KAu3Sn3 (Pmmn): calculated and measured properties

Volume. Calculations give 24.33 Å³/atom with DFT (r2SCAN), 23.63 Å³/atom with PET-OMAD-S (machine-learned potential), 23.76 Å³/atom with DFT-PBEsol, 23.28 Å³/atom with DFT (LDA), 24.1 Å³/atom with r2SCAN+SOC, 25.28 Å³/atom with PET-OMat-S (machine-learned potential) and 25.31 Å³/atom with DFT-PBE. In the lab it is 23.64 Å³/atom (293 K, diffraction).